r2SCAN gives SrFeN₂ in Cmce, #64 a lattice constant a of 5.519 Å, a lattice parameter b of 10.97 Å, a lattice parameter c of 7.356 Å, a crystal density of 5.114 g/cm3, an average distance from each atom to its closest neighbor of 1.953 Å and a shortest Fe nearest-neighbour distance of 1.738 Å. r2SCAN+D3(BJ) predicts that Ta₂SiSeTe in P3m1, #156 (+1% uniaxial strain parallel to [11̄00]) has a lattice constant a of 3.660 Å, a lattice parameter c of 9.390 Å, a crystal density of 9.147 g/cm3, an average distance from each atom to its closest neighbor of 2.594 Å, a shortest Te nearest-neighbour distance of 2.830 Å and a d_max from Te to its first coordination shell of 2.837 Å. When Cu2HgGeS4 (Pmn21) is measured, a = 7.688, b = 6.556, c = 6.314 Å (X-ray powder diffraction, on the paper's own axes) and the density is 5.5185 g/cm³ (high-temperature orthorhombic, calculated from X-ray cell). HSE06 predicts that wurtzite-stannite Cu2HgGeS4 in Pmn21 has a lattice constant a of 7.730 Å, a lattice parameter b of 6.590 Å, a lattice parameter c of 6.336 Å, a crystal density of 5.439 g/cm3, an average distance from each atom to its closest neighbor of 2.293 Å and a shortest Ge nearest-neighbour distance of 2.231 Å. Experiment gives C6H4N2O4 (P21/c) a = 5.684 Å (single crystal, single-crystal diffraction, on the paper's own axes). HSE06+D3 gives C₆H₄N₂O₄ in P2₁/c, #14 (at p = 1.5 GPa) a lattice constant a of 5.450 Å, a lattice parameter b of 5.324 Å, a lattice parameter c of 11.62 Å, a crystal density of 1.819 g/cm3, an average distance from each atom to its closest neighbor of 1.170 Å and a shortest O nearest-neighbour distance of 1.221 Å. r2SCAN predicts that Y₆Ir₃CoNi₂Zn₃ in Imm2, #44 (-0.75% uniaxial strain parallel to [001]) has a lattice constant a of 8.267 Å, a lattice parameter b of 12.51 Å, a lattice parameter c of 5.544 Å, a crystal density of 8.584 g/cm3, an average distance from each atom to its closest neighbor of 2.631 Å and a shortest Y nearest-neighbour distance of 2.829 Å. r2SCAN predicts that MgZn₆Se₅Te₂ in R3m, #160 has a lattice constant a of 4.121 Å, a lattice parameter c of 71.10 Å, a crystal density of 5.083 g/cm3, an average distance from each atom to its closest neighbor of 2.498 Å, a shortest Te nearest-neighbour distance of 2.581 Å and a d_max from Te to its first coordination shell of 2.681 Å. As measured, ZnS (α, P63mc) has a density of 3.98 g/cm³ (300 K). r2SCAN predicts that ZnS in P63mc has a lattice constant a of 3.809 Å, a lattice parameter c of 43.55 Å, a crystal density of 4.139 g/cm3, an average distance from each atom to its closest neighbor of 2.332 Å, a shortest S nearest-neighbour distance of 2.332 Å and a d_max from S to its first coordination shell of 2.337 Å. r2SCAN+rVV10 predicts that YGaI₂Cl₂ in P1̄, #2 has a lattice constant a of 7.816 Å, a lattice parameter b of 8.043 Å, a lattice parameter c of 8.354 Å, a crystal density of 3.824 g/cm3, an average distance from each atom to its closest neighbor of 2.814 Å and a shortest Ga nearest-neighbour distance of 2.936 Å. r2SCAN predicts that PdAu in Pm-3m has a lattice constant a of 3.197 Å, a crystal density of 15.42 g/cm3 and an average distance from each atom to its closest neighbor of 2.768 Å. r2SCAN gives ordered Si₁.₅Ge₀.₅C₃ in Cm, #8 (+2.4% uniaxial strain parallel to [100]) a lattice constant a of 10.40 Å, a lattice parameter b of 3.012 Å, a lattice parameter c of 7.438 Å, a crystal density of 3.777 g/cm3, an average distance from each atom to its closest neighbor of 1.733 Å and a shortest Si nearest-neighbour distance of 1.877 Å. In the lab, unstrained Ba2CrNbO6 (Fm-3m) shows a = 8.055 Å (powder, Rietveld refinement). PBEsol predicts that Ba₂CrNbO₆ in Fm3̄m, #225 (+1.6% uniaxial strain parallel to [111]) (remark: not the ground state) has a lattice constant a of 8.010 Å, a crystal density of 6.666 g/cm3, an average distance from each atom to its closest neighbor of 2.164 Å, a shortest Ba nearest-neighbour distance of 2.813 Å, a d_max from Ba to its first coordination shell of 2.854 Å and a mean ε_trans of -0.381 %. r2SCAN gives Si₄CGe₃ in P3m1, #156 a lattice constant a of 3.710 Å, a lattice parameter c of 12.39 Å, a crystal density of 3.848 g/cm3 and an average distance from each atom to its closest neighbor of 2.218 Å.